Simulation summary

Ag1 C1 N1 S1 in P2_1/m, no. 11 by rev-vdW-DF2 => volume 18 Å³/atom; vs observed: Ag1 C1 N1 S1 (C2/c): volume 17.71 Å³/atom (diffraction)
Rh5NiS8 in I-4m2, neutral S vacancy (next to 4 Rh), 28-atom cell by HSE06 hybrid DFT => density of states within about 0.4 eV of the Fermi level 0.410 states/eV per atom
Br6 Li2 Mn1 Tl1 in P-1, no. 2, neutral Li interstitial, supercell of 30 atoms by HSE06 hybrid DFT => calculated widest gap near the Fermi level 2.442 eV, calculated gap between filled and empty levels 0.179 eV, net spin moment of the cell 13 μB, largest spin moment on one atom 4.592 μB
Al1 La1 Zn3 in I4mm, no. 107 by vdW-DF-cx (remark: doubtful: it includes the strain energy of another functional's geometry) => formation energy -0.4 eV/atom